First-principles data

compound & space group & system & theory & remark & result & expt. \\
\hline
GeSi2O6 & C222 & -0.8% biaxial strain in the (001) plane & GGA-PBE & - & computed smallest direct gap 4.761 eV & - \\
fluorite-type CoSi2 & Fm-3m & +0.75% biaxial strain in the (001) plane & GGA-PBE & - & density 4.943 g/cm³; mean distance to the nearest neighbour 2.324 Å; shortest distance from Si to its first shell of neighbours 2.324 Å; longest distance from Si to its first shell of neighbours 2.324 Å; strain normal to the (001) plane -0.948 % & unstrained CoSi2 (cubic, Fm-3m): density 4.94 g/cm³ (theoretical density) \\
ZrSSe & - & atomically thin sheet, +1% biaxial strain in its plane & optB88-vdW & doubtful & ionization energy 6.12 eV & - \\
Sr2ZrGeO6 & Fm-3m & - & GGA-PBEsol & - & volume 12.4 Å³/atom & - \\
LuNi4P2 & P42/mnm & -0.75% biaxial strain in the (100) plane & GGA-PBEsol & - & volume 12.1 Å³/atom & - \\
Pb2SbCl & P4/mmm & - & GGA-PBE & - & volume 32.5 Å³/atom & - \\
ordered Ga0.25Al0.75As & Amm2 & +1.5% uniaxial strain along [100] & HSE06@PBE & - & computed band gap 1.76 eV & unstrained Ga0.25Al0.75As (alloy, F-43m): band gap 2.0 eV (300 K, indirect, Schottky barrier photoresponse) \\
HfSi2O6 & C2 & - & GGA-PBE & - & computed smallest direct gap 5.822 eV & - \\
zinc-blende SiGe & F-43m & +1% biaxial strain in the (001) plane, other dimensions held & Tersoff (force field) & - & energy relative to the unstrained cell 2.605 meV/atom; mean in-plane stress, positive in tension 1.921 GPa & - \\
YAlO3 & R-3c & - & LDA & - & volume 9.8 Å³/atom & YAlO3 (P63/mmc): volume 12.34 Å³/atom (diffraction) \\
Sn2GeSi3N8 & Pm & - & GGA-PBEsol & - & shortest distance from Si to its first shell of neighbours 1.724 Å; longest distance from Si to its first shell of neighbours 1.795 Å & - \\
BiSbSeTe2 & Cm & -2.4% uniaxial strain along [100] & PBEsol+D3(BJ) & doubtful: the gap is so narrow that the bands may be crossed or inverted & computed smallest direct gap 0.103 eV & - \\
LiBiV4O12 & P-1 & - & r²SCAN & doubtful & mean electron effective mass 2.46 m_e & - \\
CdZn3Se2Te2 & Pm & at 0.5 GPa & GGA-PBEsol & doubtful & hole mass (harmonic mean over directions) 0.458 m_e & - \\
La3TaO7 & C2221 & - & GGA-PBEsol & - & density 7.199 g/cm³; mean distance to the nearest neighbour 2.152 Å; lattice constant a 7.663 Å; lattice constant b 10.98 Å; lattice constant c 7.779 Å; mean distance from the La site to its first shell of neighbours 2.472 Å & - \\
ordered W0.875Mo0.125 & P-4m2 & -1% uniaxial strain along [110] & GGA-PBEsol & - & volume 15.9 Å³/atom & - \\
Sn4NbS2Se8 & P-3m1 & at 6 GPa & PBE+D3(BJ) & - & volume 21.4 Å³/atom & - \\
ordered Cd0.75Zn0.25Se & P21 & +1.5% uniaxial strain along [001] & r2SCAN+D4 & - & mean electron effective mass 0.10 m_e & - \\
chalcopyrite CuGaS2 & I-42d & started as I-42d & PET-OMat-S (machine-learned potential) & - & formation energy -0.58 eV/atom & - \\
Mg6AuAg & I4/mmm & - & GGA-PBEsol & - & density 4.891 g/cm³; mean distance to the nearest neighbour 2.993 Å & - \\
Fe2O3 & R-3c & +3% biaxial strain in the (0001) plane & MACE-MPA-0 (machine-learned potential) & - & volume 11.2 Å³/atom & unstrained Fe2O3 (C2/c): volume 10.07 Å³/atom (293 K, diffraction) \\
gamma-Ge3N4 & Fd-3m & - & GGA-PBEsol & - & lattice constant a 8.231 Å; density 6.525 g/cm³; mean distance to the nearest neighbour 1.925 Å & a = 8.213 Å (γ, spinel), density 6.57 g/cm³ (γ, spinel) \\
HfN & F-43m & -1% biaxial strain in the (110) plane & GGA-PBEsol & - & density of states within about 0.2 eV of the Fermi level 0.316 states/eV per atom; mean Fermi velocity 7.494 10⁵ m/s; energy relative to the unstrained cell 3.186 meV/atom; mean in-plane stress, positive in tension -3.314 GPa & - \\
HgI & F-43m & - & r2SCAN+D3(BJ) & - & density 5.907 g/cm³; mean distance to the nearest neighbour 3.104 Å; lattice constant a 7.168 Å; shortest distance from Hg to another atom 3.104 Å & HgI (tetragonal, I4/mmm): density 7.7 g/cm³ (298 K) \\